crystal & space group & case & method & volume [Å³/atom] & measured \\
\hline
pyrochlore Pb₂Sb₂O₇ & - & - & PET-MAD-S 1.6 (machine-learned potential) & 14.0 & volume 12.78 Å³/atom (diffraction) \\
LiSr2CoN2 & P42/mnm & no spin & DFT (PBE) & 17.7 & - \\
Bi₂O₂Se & #139 & - & DFT (PBE) & 19.5 & volume 18.49 Å³/atom (diffraction) \\
gamma-TiH & #131 & (001) biaxial strain, ε = +2.4% & MACE-MPA-0 (machine-learned potential) & 10.1 & - \\
LiNO₃ & #167 & - & SevenNet-0 (machine-learned potential) & 10.1 & - \\
tetragonal WO₃ & #130 & (100) biaxial strain, ε = -3% & DFT (PBE) & 13.5 & unstrained WO3 (P4/ncc): volume 13.74 Å³/atom (diffraction) \\
Ti₂MgP₂Cl₂ & #8 & - & DFT (PBE) & 20.1 & - \\
AgI & Fm-3m & - & SCAN & 28.3 & AgI (P6mm): volume 34.45 Å³/atom (diffraction) \\
cubic ZrBaO₃ & - & (001) biaxial strain, ε = +0.75% & rigid-ion Morse (force field) & 15.0 & unstrained ZrBaO3 (Pm-3m): volume 14.73 Å³/atom (diffraction) \\
In₂AlScO₆ & #146 & -3% uniaxial deformation along [0001] & DFT (PBEsol) & 11.1 & - \\
Ga₃Ag₃Ca₂ & #6 & (010) biaxial strain, ε = +1.5% & PET-OMat-S (machine-learned potential) & 21.9 & - \\
CdZn2HgSe2Te2 & Cmm2 & - & r2SCAN meta-GGA & 28.8 & - \\